First-principles data

When olivine MnNaPO₄ (Pnma) is calculated with DFT-HSE06, the calculated band gap Eg is 4.9 eV. When it is measured, the band gap is 5.18 eV (powder, UV-vis absorption).
We ran r²SCAN+rVV10 on NaBiV2O6 (P4mm) and found that its largest site-resolved magnetic moment is 0.69 Bohr magnetons, its saturation magnetization is 0.00 T and its energetic preference for ferromagnetism over the lowest-lying alternative ordering is -13 meV per magnetic atom.
We ran G₀W₀@r²SCAN on NbO₅P (C2) and found that its calculated difference between the direct and fundamental G0W0 band gaps without excitonic effects is 0.24 eV.
We ran r²SCAN+rVV10 on W₃AsTe₅ (R3̄m) and found that its atomic volume is 25 Å^3/atom.
When ScSr₃P₃ (R3c) is calculated with r²SCAN+rVV10, the mass density is 3.73 g/cc, the energy above the convex hull of competing phases is 23 meV/atom and the cohesive energy is 4.33 eV atom⁻¹.
We ran DFT-r2SCAN on NiTa₂P (Pnma) and found that its incompressibility is 249 GPa, its shear elastic modulus is 130 GPa and its Young's modulus is 333 GPa.
When BiYO₂Br₂ (P4mm) is calculated with r²SCAN+rVV10, the mass density is 6.66 g/cc, the energy above the convex hull of competing phases is 4 meV/atom and the cohesive energy is 4.87 eV atom⁻¹.
We ran DFT-HSE06 on Cs2HgS2 (I4/mmm) and found that its calculated min. direct gap is 3.10 eV.
When CrLiCl₂F (C2/c) is calculated with r²SCAN+U, the atomic volume is 18 Å^3/atom.
When Pt2NiGa (I4/mmm) is calculated with DFT-r2SCAN, the atomic volume is 14 Å^3/atom.
When Ag3Au2In5Se10 (Cm) is calculated with r²SCAN+rVV10, the shear elastic modulus is 11 GPa and the Young's modulus is 29 GPa.
We ran DFT-r2SCAN on RuNbO4 (Cmmm) and found that its largest site-resolved magnetic moment is 0.58 Bohr magnetons, its saturation magnetization is 0.00 T, its absolute value of the spin polarization at EF is 0.0 % and its energetic preference for ferromagnetism over the lowest-lying alternative ordering is -11.3 meV per magnetic atom.
When FeBr₃ (R3̄) is calculated with r²SCAN+U+rVV10, the largest site-resolved magnetic moment is 4.00 Bohr magnetons, the saturation magnetization is 0.00 T and the energetic preference for ferromagnetism over the lowest-lying alternative ordering is -7 meV per magnetic atom. Measurements on FeBr3 (R-3) find an ordered moment of 4.9 μB (single crystal, for Fe, 4.8 K, single-crystal neutron diffraction).
When Ta2NiOs (P4/nmm) is calculated with DFT-PBE, the heat of formation is -0.3 eV atom⁻¹.
When TiZrBa₂O₆ (Fm3̄m) is calculated with DFT-HSE06, the calculated min. direct gap is 3.90 eV, the mass density is 6.23 g/cc and the energy above the convex hull of competing phases is 1 meV/atom.
When Rh₂CdSe₄ (Fd3̄m) is calculated with DFT-r2SCAN, the shear elastic modulus is 31 GPa and the Young's modulus is 84 GPa.